Formula, Space group, System, Theory, Remark, Work function [eV], experiment
elemental ruthenium(30-31) surface, "P63/mmc, hexagonal", "unreconstructed, terrace ending in a close pair of planes, vicinal to (10-10), lowest-energy edge termination in PBEsol, whose least coordinated atom is Ru with 8 neighbours", LDA on rescaled PBEsol geometries, not checked against measurements, 5.17, "Ru (hexagonal close packed, P63/mmc): work function = 4.71 eV"
Ag(111) under 3% of biaxial tension, -, -, DFT (PBEsol), -, 4.49, -
titanium disilicide(011) surface, "Fddd, orthorhombic", "outer planes as cut: Ti2/Si2/Si2/Ti2 at depths of 0.0/1.0/2.0/3.0 Å, axes: 4.8 × 8.3 × 8.5 Å", r²SCAN+rVV10//rev-vdW-DF2, not checked against measurements, 3.07, TiSi2 (Fddd): work function = 3.95 eV
"bare NiSi(010), in the setting Pnma, whose b is the shortest axis", -, -, r²SCAN+rVV10, "the thin slab distorts; the surface is metastable, as it has a lower form", 4.83, -
zirconium disilicide(111) surface, "Cmcm, orthorhombic", "outer planes as cut: Zr/Zr/Si/Si2 at depths of 0.0/0.7/0.9/1.7 Å, axes: 3.7 × 14.8 × 3.7 Å", RPBE//rev-vdW-DF2, not checked against measurements, 2.71, ZrSi2 (Cmcm): work function = 4.1 eV
wolfram(310) surface, "Im-3m, cubic", "unreconstructed, vicinal to (110)", DFT (PBEsol), not checked against measurements, 4.17, "work function = 4.5 eV ((310) face, cold field emitter)"
diplatinum silicide(110) surface, "I4/mmm, tetragonal", "outer planes as cut: Pt2/Si/Pt2/Si at depths of 0.0/1.4/2.8/4.2 Å, axes: 4.0 × 4.0 × 6.0 Å", optB88-vdW//rev-vdW-DF2, not checked against measurements, 5.60, Pt2Si (I4/mmm): work function = 5.17 eV (photoemission in ultrahigh vacuum)
iridium(553) surface, "Fm-3m, cubic", "unreconstructed, vicinal to (111)", DFT (PBEsol), not checked against measurements, 5.41, "Ir (fcc, Fm-3m): work function = 5.27 eV (298 K)"
NbAl3, I4/mmm, "(213) surface, outer planes as cut: Nb/Al/Al/Al at depths of 0.0/0.4/0.7/1.1 Å, axes: 3.8 × 3.8 × 8.6 Å", rev-vdW-DF2, not checked against measurements, 4.02, -
tungsten silicide(310) surface, -, "C11b structure, unreconstructed, vicinal to (110)", LDA on rescaled PBEsol geometries, not checked against measurements, 4.89, -
nickel disilicide(331) surface, "Fm-3m, cubic", outer planes as cut: Si/Si/Ni/Si at depths of 0.0/0.6/0.9/1.2 Å, rev-vdW-DF2, not checked against measurements, 5.03, NiSi2 (Fm-3m): work function = 5.03 eV
Mo, Im-3m, "(211) surface, unreconstructed", LDA on rescaled PBEsol geometries, not checked against measurements, 4.39, "work function = 4.6 eV (bcc, single crystal, (211) face, clean surface, relative to the tip's average work function, probe-hole field emission microscopy)"